Computed values

Calculations on bytízite (Cu3SbSe3) with r²SCAN yield a theoretical minimum direct band gap of 0.89 eV.
Calculations on CsSbSe2 (P21/c) (using the r2SCAN-rVV10 relaxed structure) with G0W0@PBE yield a theoretical minimum direct band gap of 2.42 eV.
With PBE+D3, we obtain for α-GeSe (remark: D3 may have made this false) a theoretical minimum direct band gap of 0.93 eV. As measured, GeSe (Pnma) has a smallest direct gap of 1.21 eV (orthorhombic layered, 300 K, photoreflectance).
Calculations on NaInO2 (R-3m) (at the r2SCAN geometry) with HISS yield a theoretical minimum direct band gap of 4.63 eV. In the lab, NaInO2 (R-3m) shows a band gap of 3.85 eV (powder, diffuse reflectance).
Calculations on tetragonal BiOBr (P4/nmm) (using the r2SCAN-rVV10 relaxed structure) with mBJ yield a theoretical minimum direct band gap of 3.39 eV. When BiOBr (P4/nmm) is measured, the smallest direct gap is 3.0 eV (293 K, optical absorption).
With r2SCANh, we obtain for RbY(TeO3)2 (Pnma) (at the r2SCAN geometry) a theoretical minimum direct band gap of 4.19 eV.
With HISS, we obtain for chalcopyrite MnGeAs2 (at the r2SCAN geometry) a theoretical minimum direct band gap of 2.25 eV.
With r2SCANh, we obtain for PbF2 (Fm-3m) a theoretical minimum direct band gap of 5.82 eV. In the lab, PbF2 (Fm-3m) shows a band gap of 5.0 eV (CaF2 type, approximate).